With Boltzmann equation in r²SCAN, we obtain for phenacite-type germanium nitride a coherence fraction κ_C/(κ_P + κ_C) at 300 K from r2SCAN BTE calculations of 0.30 %, a κ_L,max/κ_L,min at 300 K (r2SCAN, BTE) of 2.72, a lowest principal lattice thermal conductivity at 300 K from the phonon Boltzmann equation with r2SCAN force constants of 38.39 W m⁻¹ K⁻¹, an average phonon linewidth-to-frequency ratio at 300 K from the Boltzmann transport equation with r2SCAN of 0.22 %, an isotropic average of the lattice thermal conductivity tensor at 300 K (Boltzmann transport, r2SCAN meta-GGA) of 60.35 W m⁻¹ K⁻¹ and a direction-averaged κ_L (r2SCAN, 300 K, 20 nm grains) of 13.52 W m⁻¹ K⁻¹.

Calculations on CuMn2(PO4)3 [P-1] with Boltzmann equation in r²SCAN yield a coherence fraction κ_C/(κ_P + κ_C) at 300 K from r2SCAN BTE calculations of 55.29 % and an average phonon linewidth-to-frequency ratio at 300 K from the Boltzmann transport equation with r2SCAN of 5.43 %.

Calculations on In2GeSe [I-42d] with Boltzmann equation in r²SCAN+rVV10 yield a coherence fraction κ_C/(κ_P + κ_C) at 300 K from r2SCAN BTE calculations of 2.00 %, a κ_L,max/κ_L,min at 300 K (r2SCAN, BTE) of 1.06, a lowest principal lattice thermal conductivity at 300 K from the phonon Boltzmann equation with r2SCAN force constants of 6.15 W m⁻¹ K⁻¹, an average phonon linewidth-to-frequency ratio at 300 K from the Boltzmann transport equation with r2SCAN of 1.60 % and an isotropic average of the lattice thermal conductivity tensor at 300 K (Boltzmann transport, r2SCAN meta-GGA) of 6.38 W m⁻¹ K⁻¹.

Calculations on chromium niobate (CrNbO4) [C2/m, no. 12] with Boltzmann equation in r²SCAN yield a coherence fraction κ_C/(κ_P + κ_C) at 300 K from r2SCAN BTE calculations of 1.51 % and an average phonon linewidth-to-frequency ratio at 300 K from the Boltzmann transport equation with r2SCAN of 0.96 %.

With Boltzmann equation in r²SCAN+rVV10, we obtain for Mo2SeS3 [P3m1] a coherence fraction κ_C/(κ_P + κ_C) at 300 K from r2SCAN BTE calculations of 0.07 %, a κ_L,max/κ_L,min at 300 K (r2SCAN, BTE) of 45.45, a lowest principal lattice thermal conductivity at 300 K from the phonon Boltzmann equation with r2SCAN force constants of 1.80 W m⁻¹ K⁻¹, an average phonon linewidth-to-frequency ratio at 300 K from the Boltzmann transport equation with r2SCAN of 0.22 % and a r²SCAN+rVV10 κ_l,avg at T = 300 K of 55.3 W m⁻¹ K⁻¹.

Calculations on LaO9V3 [P21/m, no. 11] with Boltzmann equation in r²SCAN yield a coherence fraction κ_C/(κ_P + κ_C) at 300 K from r2SCAN BTE calculations of 19.00 %, a κ_L,max/κ_L,min at 300 K (r2SCAN, BTE) of 1.92, a lowest principal lattice thermal conductivity at 300 K from the phonon Boltzmann equation with r2SCAN force constants of 1.45 W m⁻¹ K⁻¹, an average phonon linewidth-to-frequency ratio at 300 K from the Boltzmann transport equation with r2SCAN of 3.00 % and an avg. lattice thermal conductivity (LTC) at 300 K with the r2SCAN meta-GGA of 2.1 W m⁻¹ K⁻¹.

Calculations on calcium thiosilicate (Ca2SiS4) [Pnma, no. 62] with Boltzmann equation in r²SCAN yield a coherence fraction κ_C/(κ_P + κ_C) at 300 K from r2SCAN BTE calculations of 8.20 %, a κ_L,max/κ_L,min at 300 K (r2SCAN, BTE) of 1.94, a κ_lat along the lowest-conductivity axis (T = 300 K, r²SCAN) of 2.63 W m⁻¹ K⁻¹, an average phonon linewidth-to-frequency ratio at 300 K from the Boltzmann transport equation with r2SCAN of 1.40 % and an isotropic average of the lattice thermal conductivity tensor at 300 K (Boltzmann transport, r2SCAN meta-GGA) of 3.85 W m⁻¹ K⁻¹.

Calculations on AsGd4Se3 [I4/mmm, no. 139] with Boltzmann equation in r²SCAN yield a coherence fraction κ_C/(κ_P + κ_C) at 300 K from r2SCAN BTE calculations of 0.52 % and an average phonon linewidth-to-frequency ratio at 300 K from the Boltzmann transport equation with r2SCAN of 1.00 %.

With Boltzmann equation in r²SCAN, we obtain for magnesium tetraboride (MgB4) [Pnma, no. 62] a coherence fraction κ_C/(κ_P + κ_C) at 300 K from r2SCAN BTE calculations of 4.35 %, a κ_ph anisotropy (most conductive over least conductive direction) at T = 300 K in r2SCAN of 1.68, a κ_lat along the lowest-conductivity axis (T = 300 K, r²SCAN) of 10.03 W m⁻¹ K⁻¹, a mean phonon Γ/ω (r2SCAN, 300 K) of 1.1 % and an isotropic average of the lattice thermal conductivity tensor at 300 K (Boltzmann transport, r2SCAN meta-GGA) of 12.98 W m⁻¹ K⁻¹.

Calculations on chalcopyrite silver gallium sulfide [I-42d, no. 122] with Boltzmann equation in r²SCAN yield a coherence fraction κ_C/(κ_P + κ_C) at 300 K from r2SCAN BTE calculations of 11.63 %, a κ_L,max/κ_L,min at 300 K (r2SCAN, BTE) of 1.16, a lowest principal lattice thermal conductivity at 300 K from the phonon Boltzmann equation with r2SCAN force constants of 0.94 W m⁻¹ K⁻¹, an average phonon linewidth-to-frequency ratio at 300 K from the Boltzmann transport equation with r2SCAN of 3.57 % and an avg. lattice thermal conductivity (LTC) at 300 K with the r2SCAN meta-GGA of 1.04 W m⁻¹ K⁻¹. Measurements on AgGaS2 (I-42d) find a thermal conductivity of 1.4 W/(m K) (chalcopyrite).

With Boltzmann equation in r²SCAN, we obtain for Cs2Li3GaO4 [Ibam] a coherence fraction κ_C/(κ_P + κ_C) at 300 K from r2SCAN BTE calculations of 14.28 %, a κ_L,max/κ_L,min at 300 K (r2SCAN, BTE) of 5.33, a κ_lat along the lowest-conductivity axis (T = 300 K, r²SCAN) of 0.84 W m⁻¹ K⁻¹, an average phonon linewidth-to-frequency ratio at 300 K from the Boltzmann transport equation with r2SCAN of 3.48 % and an isotropic average of the lattice thermal conductivity tensor at 300 K (Boltzmann transport, r2SCAN meta-GGA) of 3.08 W m⁻¹ K⁻¹.

Calculations on trigonal iron thiogallate with Boltzmann equation in r²SCAN+rVV10 yield a coherence fraction κ_C/(κ_P + κ_C) at 300 K from r2SCAN BTE calculations of 1.32 % and a mode-averaged phonon linewidth normalized by frequency at 300 K in r2SCAN with van der Waals corrections of 2.1 %.

With Boltzmann equation in r²SCAN, we obtain for PdSe2 [C2/c] a coherence fraction κ_C/(κ_P + κ_C) at 300 K from r2SCAN BTE calculations of 0.73 %, a κ_ph anisotropy (most conductive over least conductive direction) at T = 300 K in r2SCAN of 2.33, a κ_lat along the lowest-conductivity axis (T = 300 K, r²SCAN) of 4.92 W m⁻¹ K⁻¹, a mean phonon Γ/ω (r2SCAN, 300 K) of 0.6 % and an isotropic average of the lattice thermal conductivity tensor at 300 K (Boltzmann transport, r2SCAN meta-GGA) of 8.26 W m⁻¹ K⁻¹. Experiment gives PdSe2 (Pbca) a thermal conductivity of 9.4 W/(m K) (nanostructure, 9.6 nm, in the basal plane, 295 K, suspended thermal bridge).

Calculations on CaNb2O4 [Pbcm] with Boltzmann equation in r²SCAN yield a coherence fraction κ_C/(κ_P + κ_C) at 300 K from r2SCAN BTE calculations of 1.34 %, a κ_L,max/κ_L,min at 300 K (r2SCAN, BTE) of 3.01, a lowest principal lattice thermal conductivity at 300 K from the phonon Boltzmann equation with r2SCAN force constants of 11.41 W m⁻¹ K⁻¹, an average phonon linewidth-to-frequency ratio at 300 K from the Boltzmann transport equation with r2SCAN of 0.55 %, an isotropic average of the lattice thermal conductivity tensor at 300 K (Boltzmann transport, r2SCAN meta-GGA) of 25.95 W m⁻¹ K⁻¹ and a direction-averaged κ_L (r2SCAN, 300 K, 50 nm grains) of 11.3 W m⁻¹ K⁻¹.

Calculations on FeIrO6Sr [P312, no. 149] with Boltzmann equation in r²SCAN yield a coherence fraction κ_C/(κ_P + κ_C) at 300 K from r2SCAN BTE calculations of 3.13 % and an average phonon linewidth-to-frequency ratio at 300 K from the Boltzmann transport equation with r2SCAN of 1.66 %.

Calculations on Bi2Ga4GeSe [I-42m, no. 121] with Boltzmann equation in r²SCAN+rVV10 yield a coherence fraction κ_C/(κ_P + κ_C) at 300 K from r2SCAN BTE calculations of 1.49 % and an average phonon linewidth-to-frequency ratio at 300 K from the Boltzmann transport equation with r2SCAN of 1.35 %.